First-principles data

Task: estimate the GGA-PBEsol result for V2CrCN2 (Fmmm) ((001) plane strained biaxially by +1%, remaining dimensions unchanged).
Answer: total magnetic moment per atom 0.00 μ_B/atom

Experiment gives unstrained Co3Ti (Pm-3m) a volume of 11.38 Å³/atom (diffraction).
Task: estimate the CHGNet 0.3.0 (machine-learned potential) result for L12 Co3Ti (+2.4% strain applied along the [111] axis).
Answer: atomic volume 11.8 Å³ per atom

Task: estimate the PBEsol+D3(BJ) result for Tl2NaKCl8 (I-4).
Answer: electron effective mass m* 0.54 mₑ

Task: estimate the N12 result for CoCu3 (Immm).
Answer: total magnetic moment per atom 0.30 μ_B/atom

Task: estimate the HSE result for CaBa2Sb2 (P-3m1).
Answer: atomic volume 41.1 Å³ per atom

Task: estimate the HSE result for HgZnSe2 (Ima2).
Answer: relative energy E_rel (reference: R3m ordering) -6.543 meV atom⁻¹

Task: estimate the GGA-PBEsol result for MnNi7 (I4/mmm) (on the lattice of MnFe7).
Answer: DOS near E_F (about ±0.2 eV) 1.737 states/eV per atom, DOS spin polarization near E_F -31.89 % and maximum site-projected spin moment 3.174 Bohr magnetons

Q: What does PBEsol+SOC give for PdCoRuV (Pmmm)?
A: The DOS near E_F (about ±0.2 eV) is 0.883 states/eV per atom.

Q: What does r²SCAN give for SnY2Te4 (P-1) (P-1-type ordering)?
A: The ΔH_f is -1.25 eV per atom.

Q: What does DFT-LDA give for Mg2CdCl6 (C2/m)?
A: The orientationally averaged effective hole mass (harmonic average) is 2.497 mₑ.

Q: What does GGA-PBEsol give for Co3In2B2 (Cmmm)?
A: The atomic volume is 11.4 Å³ per atom.

As measured, FeNi3 (Cu3Au type, Pm-3m) has a saturation moment per atom of 1.2 μB (ordered, approximate).
Task: estimate the optB86b-vdW result for FeNi3 (I4/mmm).
Answer: total magnetic moment per atom 1.12 μ_B/atom

Q: What does MACE-MPA-0 (machine-learned potential) give for Ti2SiCrC4 (P3m1)?
A: The bulk modulus K is 155 GPa.

Task: estimate the SevenNet-0 (machine-learned potential) result for Al2Cu4Ir (R-3m).
Answer: atomic volume 13.4 Å³ per atom

Task: estimate the HSE result for AgRbBr3 (I4/m) (+2% strain applied along the [100] axis).
Answer: calculated E_g 0.00 eV

Task: estimate the r²SCAN result for Be2BO3H (R-3c) (+3% (0001) biaxial strain).
Answer: atomic volume 9.9 Å³ per atom

Q: What does HSE give for PbSnTe2 (P4/mmm)?
A: The calculated E_g is 0.34 eV.

Q: What does HSE give for Ag5K7Sb4O16 (P2)?
A: The electron effective mass m* is 0.46 mₑ.

Q: What does r²SCAN give for InWTiC (P6_3mc)?
A: The ΔH_f is -0.42 eV per atom.

Task: estimate the GGA-PBEsol result for Cd3MgSSe3 (P3m1) (-3% (0001) biaxial strain).
Answer: atomic volume 25.8 Å³ per atom

Task: estimate the GGA-PBEsol result for BaLa4Y4 (I4/mmm) (remark: without LO-TO splitting).
Answer: highest Γ-point phonon frequency 116 1/cm

Task: estimate the HISS result for NbTa4CrGe6 (P2/m).
Answer: atomic volume 17.6 Å³ per atom

Q: What does r²SCAN give for Zn2Pd (C2/m)?
A: The atomic volume is 14.0 Å³ per atom.

Task: estimate the GGA-PBEsol result for LuCu3P2 (P-3m1).
Answer: ΔH_f -0.57 eV per atom